First-principles data

compound & space group & system & functional & volume [Å³/atom] & measured \\
\hline
CGeHfSn & No. 156 & - & PBE & 20 & - \\
H4NBr & P-43m & - & PBEsol & 10 & volume 10.67 Å³/atom (diffraction) \\
ordered Sn0.5Ge0.25Si0.25 & No. 156 & (0001) biaxial strain, ε = +1.5% & LDA & 27 & - \\
α-BrHfN & - & at 2 GPa & optB88-vdW & 20 & BrHfN (Pmmn) at ambient pressure: volume 21.12 Å³/atom (diffraction) \\
C4Ge3Pb & No. 156 & - & rev-vdW-DF2 & 17 & - \\
HfO8Sn3 & No. 65 & - & r2SCAN & 11 & - \\
CInV2 & No. 194 & (0001) biaxial strain, ε = +1.5% & SevenNet-l3i5 (machine-learned potential) & 14 & - \\
Ni3Sb2Sn2 & No. 8 & (001) biaxial strain, ε = +1.5% & MACE-MPA-0 (machine-learned potential) & 19 & - \\
Al3P2As & Cc & - & GFN1-xTB (tight binding) & 21 & - \\
B2Mo & No. 194 & - & PW91 & 9 & B2Mo (P6/mmm): volume 8.27 Å³/atom (diffraction) \\
CrO3 & No. 40 & +1% uniaxial strain parallel to [100] & r²SCAN+D3(BJ) & 14 & unstrained CrO3 (Ama2): volume 14.71 Å³/atom (diffraction) \\
AlGa2InO6 & No. 8 & (001) biaxial strain, ε = +0.8% & PBEsol & 11 & - \\
Si4TiV & No. 38 & - & MACE-MPA-0 (machine-learned potential) & 13 & - \\
F3LiTa & No. 194 & -2.4% uniaxial strain parallel to [1-100] & PBEsol & 17 & - \\
CLYC (Cl6Cs2LiY) & - & - & optB88-vdW & 29 & volume 28.82 Å³/atom (diffraction) \\
ordered Hf0.5Ti0.5O2 & No. 31 & (010) biaxial strain, ε = -3.6% & MACE-MPA-0 (machine-learned potential) & 18 & - \\
NSc & No. 187 & - & PET-OMAD-S (machine-learned potential) & 11 & NSc (Fm-3m): volume 10.94 Å³/atom (diffraction) \\
alpha-B3GdO6 & - & - & TPSS & 10 & volume 9.81 Å³/atom (diffraction) \\
AlAs4B3 & No. 44 & - & GFN1-xTB (tight binding) & 15 & - \\
Cl3V & No. 148 & - & rev-vdW-DF2 & 22 & volume 22.62 Å³/atom (diffraction) \\
IrNiSi4 & No. 166 & - & PBEsol & 14 & - \\
CoCr13P6 & No. 156 & - & PBE & 12 & - \\
ordered Sn0.5Ge0.5 & No. 156 & - & PET-OMat-S (machine-learned potential) & 30 & - \\
Sc5Y2N7 & R-3m & - & PBE & 12 & - \\